Simulation summary

Compound & Space group & System & Theory & Average volume per atom [Å³ per atom] & measured \\
\hline
fluorite-type cobalt disilicide & - & - & AM05 & 12.4 & volume 12.87 Å³/atom (diffraction) \\
hexagonal hafnium monosulfide & P63/mmc & - & DFT (r2SCAN) & 17.0 & - \\
tetragonal lead diselenide & I4/mcm & -0.75% uniaxial strain parallel to [100] & DFT-PBEsol & 26.1 & - \\
monoclinic Pt2TiGe3 & Pm & - & hybrid DFT (HSE06) & 16.8 & - \\
orthorhombic nickel germanide & - & +1% uniaxial strain parallel to [001] & DFT (LDA) & 12.7 & unstrained NiGe (Pnma): volume 13.40 Å³/atom (diffraction) \\
monoclinic Zn2HgCdTe4 & Cm & -1% uniaxial strain parallel to [100] & hybrid DFT (HSE06) & 31.9 & - \\
orthorhombic PbGe & Imm2 & - & DFT (LDA) & 29.1 & - \\
orthorhombic Sn7C3 & Imm2 & - & DFT (LDA) & 21.3 & - \\
WCrB2 & Amm2 & - & PET-OMat-S (machine-learned potential) & 9.5 & - \\
SiSbTe3 & R-3 & - & optPBE-vdW & 34.1 & - \\
rhombohedral Ga3InP3Sb & R3m & - & DFT-PBEsol & 23.4 & - \\
orthorhombic B2NP & Pmc21 & - & r²SCAN+D3(BJ) & 8.6 & - \\